[PET-OMAD-S+D3(BJ) (machine-learned potential)] monoclinic AlAsInP in Pm, +1.5% uniaxial deformation along [010]: energy relative to the unstrained cell = 1.322 meV/atom, uniaxial stress, positive in tension = 1.231 GPa
[TPSS] Ge3Si3Sb8 in Pm (remark: doubtful: it includes the strain energy of another functional's geometry): formation energy = 0.32 eV per atom
[DFT-PBE] tetragonal C4NbW3 in P4/mmm: formation energy = 0.00 eV per atom
[RPBE] cubic Al3As4In in P-43m, +2.25% uniaxial deformation along [001]: hole mass (harmonic mean over directions) = 0.187 m_e
[PBE+D3(BJ)] orthorhombic MoSe8W3 in Pmm2, +2.4% uniaxial deformation along [010] (remark: doubtful): electron effective mass = 0.75 electron masses
[DFT-PBEsol] tetragonal CaCd2HfSn4 in P4/mmm (remark: doubtful): density of states within about 0.2 eV of the Fermi level = 0.467 states/eV per atom
[PBE+D3(BJ)] trigonal Mo4SSe7 in P3m1: lattice constant a = 3.261 Å, lattice constant c = 25.29 Å, density = 6.906 g/cm³, mean distance to the nearest neighbour = 2.507 Å, shortest distance from Mo to its first shell of neighbours = 2.416 Å, longest distance from Mo to its first shell of neighbours = 2.533 Å
[PET-MAD-S 1.6 (machine-learned potential)] MoP in P-6m2, -1.5% biaxial strain in the (0001) plane: volume = 14.1 Å³ per atom; vs measured: unstrained MoP (P-6m2): volume = 14.35 Å³/atom (diffraction)
[DFT-PBEsol] rhombohedral KO3Ta in R-3: volume = 15.1 Å³ per atom; vs measured: KO3Ta (Pm-3m): volume = 12.69 Å³/atom (298 K, diffraction)
[PBE+D3(BJ)] rhombohedral MoSeTe in R3m, shear strain of +2.25% between the [1-100] and [11-20] directions: energy relative to the unstrained cell = 2.101 meV/atom, shear stress = 1.366 GPa
[MACE-MPA-0 (machine-learned potential)] hexagonal Ge3Si in P6_3mc, -1.6% (0001) biaxial strain: volume = 22.0 Å³ per atom
[PET-OMAD-S (machine-learned potential)] GeSb2Te4, two-dimensional (2D) nanosheet, -0.5% in-plane uniaxial strain perpendicular to the shortest lattice vector: energy relative to the unstrained cell = 0.082 meV/atom, uniaxial stress, positive in tension = -0.238 N/m
[DFT-PBE] trigonal AlAsGaSb in P3m1, +3.6% uniaxial deformation along [1-100]: energy relative to the unstrained cell = 8.365 meV/atom, uniaxial stress, positive in tension = 2.826 GPa
[DFT-PBEsol] cubic MoRu3 in Pm-3m: bulk modulus = 328 GPa
[DFT (LDA)] trigonal C5GePb6 in P3m1: density of states within about 0.4 eV of the Fermi level = 0.227 states/eV per atom
[PET-OMat-S (machine-learned potential)] trigonal MoN4Nb2Zr in P3m1: lowest optical phonon at the zone centre (negative if imaginary) = 111.2 cm⁻¹
[DFT-PBE] Rb4PtPd in R-3m: hole mass (harmonic mean over directions) = 1.614 m_e
[DFT-r2SCAN] TaS2, sheet: density of states within about 0.2 eV of the Fermi level = 0.512 states/eV per atom, mean in-plane Young's modulus of the sheet = 97.34 N/m
[revTPSS] PdNi3Ag2Sn2 in Pm, +1.5% biaxial strain in the (010) plane: density of states within about 0.2 eV of the Fermi level = 0.586 states/eV per atom
[DFT-PBE] Pt3PdSi4 in Pm, +0.75% biaxial strain in the (010) plane: density of states within about 0.2 eV of the Fermi level = 0.238 states/eV per atom, energy relative to the unstrained cell = 0.963 meV/atom, mean in-plane stress, positive in tension = 1.418 GPa
[PBEsol0] hexagonal BiNa6P in P-6m2, +1.5% (0001) biaxial strain: calculated smallest direct gap = 0.957 eV
[PBEsol+D3(BJ)] tetragonal CuSn in P4/mmm: calculated band gap = 0.00 eV
[PET-OMat-S (machine-learned potential)] cubic InO3W in Pm-3m, -0.75% uniaxial deformation along [001] (remark: without LO-TO splitting): highest zone-center phonon = 523 cm⁻¹
[DFT-PBE] rhombohedral Ca2SeTe in R-3m, (10-10)-plane biaxial strain: -3%, cell clamped out of plane: calculated band gap = 1.35 eV
[DFT-PBEsol] tetragonal AgClCsF in P4/mmm: electron effective mass = 0.43 electron masses
[DFT-PBEsol] tetragonal Mg3S2Se in I4/mmm: formation energy = -1.40 eV per atom
[DFT-r2SCAN] trigonal C2Ge2PbSi3 in P3m1, 12 GPa: density of states within about 0.2 eV of the Fermi level = 0.170 states/eV per atom
[PET-OMAD-S (machine-learned potential)] In5AlN6 in Cm, +1.5% uniaxial strain along [100]: volume = 14.7 Å³ per atom
[DFT-PBE] hexagonal MgO6PbSc2 in P-6m2: formation energy = -2.35 eV per atom
[PET-OMat-S (machine-learned potential)] tetragonal GeSi9 in I-4 (remark: without LO-TO splitting): highest zone-center phonon = 499 cm⁻¹
[DFT-PBEsol] KLaTi2O6 in Amm2: hole mass (harmonic mean over directions) = 1.252 m_e
[rSCAN] rhombohedral GaInO3 in R3c: calculated smallest direct gap = 2.397 eV; vs measured: GaInO3 (β-Ga2O3 type, C2/m): band gap = 3.3 eV (approximate)